DFT results

* CaF₂ (calcium difluoride) in P6̄2m, no. 189: HSE06 calculated energy band gap 9.4 eV; vs experimental value: CaF2 (Fm-3m): band gap 11.8 eV
* NbOsIrZn in F4̄3m, no. 216: r2SCAN calculated density 15.12 g/cm³, decomposition energy ΔEd (compound minus competing phases) 0 meV atom⁻¹, cohesion energy 6.16 eV per atom, D(EF) 0.04 per eV per atom
* MgCrPt₂ in P4/mmm, no. 123: r2SCAN bulk modulus 160 GPa
* ZnAl₂ZrN₄ in Pc, no. 7: HSE06 calculated energy band gap 4.1 eV
* TlLu17Ga18O54 in P3m1: r2SCAN magnetic moment per atom 0.0 Bohr magnetons per atom
* Mn4OsPd27 in Pm-3m, (100) surface: r2SCAN E_surf 1.7 J/m^2
* Gd₆CrO₁₂ in R3̄, no. 148: r2SCAN rigidity modulus 61 GPa, Young modulus 161 GPa
* Na₂Te (disodium telluride) in P6₃/mmc, no. 194: HSE06+D3 calculated minimum direct band gap 2.56 eV, calculated SOC-corrected band gap 2.29 eV, calculated density 3.23 g/cm³, decomposition energy ΔEd (compound minus competing phases) 154 meV atom⁻¹; vs experimental value: Na2Te (Fm-3m): density 2.9 g/cm³
* Ce2SbO2 in P-3m1, interstitial He: r2SCAN binding energy (BE) of one additional He atom -0.37 eV, effective volume of one added helium atom 7.9 Å³, net cell magnetic moment change ΔM for one added He atom -0.19 Bohr magnetons
* Gd₄VO₄Se₄ in C2/m, no. 12: r2SCAN (remark: the magnetic order is undecided) maximum local moment m_max 6.85 Bohr magnetons, saturation magnetization 0.05 T, energy gain of the FM state over the most stable alternative spin configuration -3 meV per magnetic atom
* CaBeF₄ (calcium tetrafluoroberyllate) in I4₁/amd, no. 141: a hybrid's calculation of manganese's light (HSE06 ΔSCF on r2SCAN+U's structure, scaled to measurement) Mn²⁺ emission energy 2.63 eV
* Ge₂BrF₃ in P2₁2₁2₁, no. 19: r2SCAN+rVV10 calculated density 4.00 g/cm³, decomposition energy ΔEd (compound minus competing phases) 33 meV atom⁻¹, cohesion energy 3.82 eV per atom